Computed values

Formula, Symmetry, Theory, Result, experiment
monoclinic BaSF6, C2, r2SCAN shifted to the HSE06 gap, refractive index at 589 nm (along b) 1.54; refractive index at 589 nm (at 32° from c) 1.59; refractive index at 589 nm (at 42° from a) 1.66, -
C17H10N2O4, P-1, r2SCAN+rVV10, "electrons per atom (filled shells, C 2p) 2.6; band centre from the valence band top (filled shells, C 2p) -4.58 eV; electrons per atom (filled shells, H 1s) 0.7; band centre from the valence band top (filled shells, H 1s) -5.13 eV; electrons per atom (filled shells, O 2p) 4.6; band centre from the valence band top (filled shells, O 2p) -2.91 eV", -
ZnS, P3m1, r2SCAN shifted to the HSE06 gap, refractive index at long wavelengths 2.28; electronic permittivity 5.21; refractive index at 589 nm 2.37; birefringence at long wavelengths 0.002; birefringence at 589 nm 0.003; Abbe number 20, "ZnS (phase not stated): refractive index = 2.37 (single value), electronic permittivity = 5.07 (300 K); ZnS (wurtzite, P63mc): size of the birefringence = 0.004 (single crystal, at 1400 nm)"
tetragonal NdAu2Al2, P4/nmm, DFT (r2SCAN), elastic constant (C11) 172 GPa; elastic constant (C12) 60.3 GPa; elastic constant (C13) 89.7 GPa; elastic constant (C33) 157 GPa; elastic constant (C44) 50.6 GPa; elastic constant (C66) 34.1 GPa, -
ScTi2Mo, P4/mmm, DFT (r2SCAN), absorption of a small sphere in water (400 to 700 nm) 12 μm²/μm³; absorption of a small sphere in water (700 to 1350 nm) 5.4 μm²/μm³, -
C12H32Cl2CuN4O8, P-1, r2SCAN+rVV10, energy of formation -0.20 eV/atom, -
Sr4CaAl9, R-3m, DFT (r2SCAN), wavelength (dip in reflectance) 610 nm; reflectance (dip in reflectance) 54 %, -
La7Pt5, C2/m, DFT (r2SCAN), states at Fermi level with spin-orbit coupling 0.73 per eV per atom; cohesive energy with spin-orbit coupling 5.44 eV/atom, -
tetragonal Hf4TaN4, I4/m, DFT (r2SCAN), elastic constant (C11) 501 GPa; elastic constant (C12) 186 GPa; elastic constant (C13) 122 GPa; elastic constant (C33) 507 GPa; elastic constant (C44) 136 GPa; elastic constant (C66) 167 GPa, -
cubic Rb2KAsF6, Fm-3m, DFT (r2SCAN), field gradient Vzz (Rb) 0.00 ×10²¹ V/m²; field gradient Vzz (K) 0.00 ×10²¹ V/m²; field gradient Vzz (As) 0.00 ×10²¹ V/m²; field gradient Vzz (F) 6.28 ×10²¹ V/m²; field gradient's asymmetry (F) 0.00, -
orthorhombic CdP2, -, r2SCAN shifted to the HSE06 gap, refractive index at long wavelengths 2.89; electronic permittivity 8.34; refractive index at 589 nm 3.25; birefringence at long wavelengths 0.079; birefringence at 589 nm 0.115; onset of direct absorption at 1 per μm 2.48 eV, "CdP2 (P43212): refractive index = 3.422 (single crystal, at 632.8 nm, in the basal plane, 293 K); CdP2 (tetragonal): electronic permittivity = 8.1 (single crystal, in the basal plane, 300 K, infrared reflectivity oscillator fit)"
V2CrB6, P6/mmm, DFT (r2SCAN), energy of formation -0.63 eV/atom, -
monoclinic Cs2CeSnS4, P2/m, r2SCAN+rVV10, "band centre from the valence band top (filled shells, Sn 5s) -5.05 eV; electrons per atom (filled shells, Sn 5p) 1.6; electrons per atom (filled shells, S 3p) 4.8; band centre from the valence band top (filled shells, S 3p) -2.39 eV", -
tetragonal La2Zn4AlGe3, P-4m2, DFT (r2SCAN), interband ε2 (3 eV) 19; interband ε2 (5 eV) 7.7, -
Ca2Ag6Sn, C2/m, DFT (r2SCAN), unscreened plasma energy of free electrons 4.00 eV; least unscreened plasma energy over polarisations 3.36 eV; lowest plasmon 9.19 eV; plasmonic quality −ε1/ε2 at 633 nm 0.79; sunlight absorbed by an opaque piece 31 %; daylight through a 10 nm film 30 %, -
triclinic ordered ReSe0.5S1.5, P-1, r2SCAN+rVV10, shear modulus 36.9 GPa; Young's modulus 91.0 GPa; Poisson ratio 0.23; density 7.93 g/cm³; hydrostatic bulk modulus 36.0 GPa; universal anisotropy index 9.3, -